DFT results

At the r²SCANh level, Ba$_{4}$Ge$_{3}$S$_{9}$Cl$_{2}$ in P6$_{3}$ shows a lattice parameter a of 9.886 angstrom and a c of 12.152 angstrom. In experiments on it, a = 9.82, c = 12.054 Å (hexagonal).
According to PBE+D3, ErBiW2O9 in Pnma has a lattice parameter a of 32.053 angstrom, a b-axis length of 5.652 angstrom and a c of 3.939 angstrom. Measurements on it find a = 32.112, b = 5.64, c = 3.958 Å (293 K, diffraction, on the paper's own axes).
According to DFT-HSE06, cubic sodium wolframate has a lattice parameter a of 9.161 angstrom. Measurements on it find a = 9.13 Å (298 K, time-of-flight neutron powder diffraction).
According to DFT-PBE, Ba$_{6}$BiB$_{3}$S$_{12}$ in P2$_{1}$/c has a lattice parameter a of 13.053 angstrom, a b-axis length of 21.265 angstrom, a c of 8.551 angstrom and a lattice angle β of 102.12 deg.
According to HSEsol, orthorhombic YTiO$_{3}$ has a lattice parameter a of 5.671 angstrom, a b-axis length of 7.511 angstrom and a c of 5.267 angstrom. In experiments on it, a = 5.679 Å (293 K, diffraction, on the paper's own axes).
At the optB86b-vdW level, yttrium nickel borocarbide (YNi$_{2}$B$_{2}$C) in I4/mmm shows a lattice parameter a of 3.528 angstrom and a c of 10.367 angstrom. Experimentally, it has a = 3.52 Å (approximate).
According to vdW-DF3-opt2, ZrAu$_{2}$ in I4/mmm has a lattice parameter a of 3.567 angstrom and a c of 8.790 angstrom. In experiments on ZrAu2 (I4/mmm), a = 3.544, c = 8.732 Å (MoSi2 type).
According to rev-vdW-DF2, chromium heminitride (Cr$_{2}$N) in P$\bar{3}$1m has a lattice parameter a of 4.755 angstrom and a c of 4.378 angstrom. Experiment gives it a = 4.806, c = 4.479 Å (ε-Cr2N, hcp Cr with ordered N, N-rich phase boundary, superstructure cell).
According to DFT-PBE, LaNi in Cmcm has a lattice parameter a of 3.864 angstrom, a b-axis length of 10.930 angstrom and a c of 4.369 angstrom. Measurements on LaNi (Cmcm) find a = 3.907, b = 10.81, c = 4.396 Å (on the paper's own axes).
According to MS2, RuIn3 in P42/mnm has a lattice parameter a of 6.988 angstrom and a c of 7.237 angstrom. Measurements on it find a = 6.995, c = 7.236 Å (powder X-ray diffraction).
According to r²SCAN+D3, chalcopyrite magnesium silicon diphosphide has a lattice parameter a of 5.699 angstrom and a c of 10.123 angstrom. In experiments on MgSiP2 (I-42d), a = 5.72, c = 10.12 Å (chalcopyrite, 298 K).
At the PBE0 level, LaPO4 in P21/c shows a lattice parameter a of 6.498 angstrom, a b-axis length of 7.100 angstrom, a c of 8.274 angstrom and a lattice angle β of 126.06 deg. In experiments on it, a = 6.839, b = 7.075, c = 6.508 Å (monazite, P21/n setting, powder XRD, on the paper's own axes).
According to DFT (LDA), full-Heusler Ni$_{2}$TiSn has a lattice parameter a of 5.977 angstrom. As measured, it has a = 6.095 Å (full-Heusler cubic, powder).
At the AM05 level, chromium aluminium carbide MAX phase shows a lattice parameter a of 2.806 angstrom and a c of 12.611 angstrom. Measurements on it find a = 2.863, c = 12.83 Å (powder XRD).
According to PBE+D3, huntite-type gadolinium ferroborate (remark: D3 may have made this false) has a lattice parameter a of 9.610 angstrom and a c of 7.617 angstrom. Measurements on it find a = 9.52, c = 7.544 Å (297 K, diffraction).
According to BEEF-vdW, filled skutterudite LaRu$_{4}$P$_{12}$ has a lattice parameter a of 8.120 angstrom. Measurements on it find a = 8.06 Å (powder).